{"formula": "InRh2Pu2", "sg": "P4/mbm, tetragonal", "case": "under +3% shear between [110] and [001]", "xc": "HSE06", "mean density of states in a window of roughly ±0.2 eV centred on EF [states/eV per atom]": 0.397, "spin polarization P close to the Fermi level [%]": 10.74, "largest on-site spin moment [Bohr magnetons]": 4.679}
{"formula": "chalcopyrite GaCuTe2", "observed": "GaCuTe2 (I-42d): hole mass 0.65 m_e (powder, doped, 300 K, density-of-states mass from measured Seebeck and Hall data)", "xc": "PBEsol", "hole conductivity effective mass (directional harmonic mean) [m₀]": 0.113}
{"formula": "CsKCa2Bi2", "sg": "P4mm", "xc": "LDA+SOC", "E_f [eV/atom]": -0.76}
{"formula": "WC-type NbN", "sg": "P-6m2", "observed": "volume 10.44 Å³/atom (diffraction)", "xc": "LAK", "average volume per atom [Å3/atom]": 11.4}
{"formula": "CuCoNiW", "sg": "F-43m, cubic", "xc": "PBEsol+SOC", "maximum absolute site-resolved orbital moment m_orb [Bohr magnetons]": 0.021}
{"formula": "TiHf2SiO8", "sg": "Cmm2, orthorhombic", "case": "-2% isotropic strain within the (001) plane", "xc": "PBEsol", "hole conductivity effective mass (directional harmonic mean) [m₀]": 2.084, "ΔE vs. the undeformed cell [meV atom⁻¹]": 11.89, "mean in-plane stress σ∥ (positive = tensile) [GPa]": -8.836}
{"formula": "LuBaP2O8", "sg": "P-3m1, trigonal", "xc": "PBEsol", "average volume per atom [Å3/atom]": 15.5}
{"formula": "GaFeNi2N", "sg": "P4/mmm, tetragonal", "xc": "r2SCAN", "elastic stiffness c13 [GPa]": 110.9, "elastic stiffness c33 [GPa]": 386.1, "elastic stiffness c44 [GPa]": 67.31, "largest on-site spin moment [Bohr magnetons]": 2.280, "Poisson's ratio (Voigt–Reuss–Hill average)": 0.312, "longitudinal wave speed cL in a polycrystal [km s⁻¹]": 6.256}
{"formula": "Ni2Cu5Co", "sg": "I4/mmm, tetragonal", "xc": "SevenNet-l3i5 (machine-learned potential)", "softest optical mode frequency at q = 0 (negative if unstable) [cm^-1]": 125.2}
{"formula": "HfLi2K2Te4", "sg": "C2/m, monoclinic", "xc": "HISS", "remark": "doubtful", "hole conductivity effective mass (directional harmonic mean) [m₀]": 0.431}
{"formula": "MoTi2Ge2Si4", "sg": "C222, orthorhombic", "xc": "PET-OMAD-S (machine-learned potential)", "bulk modulus B [GPa]": 149}
{"formula": "Pu2O2S", "sg": "P-3m1, trigonal", "case": "+0.8% strain applied along the [0001] axis", "xc": "r2SCAN", "largest on-site spin moment [Bohr magnetons]": 4.950, "ΔE vs. the undeformed cell [meV atom⁻¹]": 0.444, "uniaxial normal stress (compression negative) [GPa]": 1.149}
{"formula": "GaBi2S4I", "sg": "C2/m, monoclinic", "case": "at the lattice parameters of Bi2InS4I", "xc": "BLYP", "conduction-band effective mass [m₀]": 0.48}
{"formula": "CuCoNb2", "sg": "I4/mmm, tetragonal", "xc": "MACE-MPA-0 (machine-learned potential)", "average volume per atom [Å3/atom]": 14.7}
{"formula": "ScLaOS2", "sg": "P4/nmm, tetragonal", "xc": "r2SCAN0", "calculated minimum vertical band gap [eV]": 1.720}
{"formula": "C5H11NO5", "sg": "Cc, monoclinic", "case": "external pressure of 2 GPa", "xc": "DD-r2SCANH", "calculated E_gap [eV]": 9.42}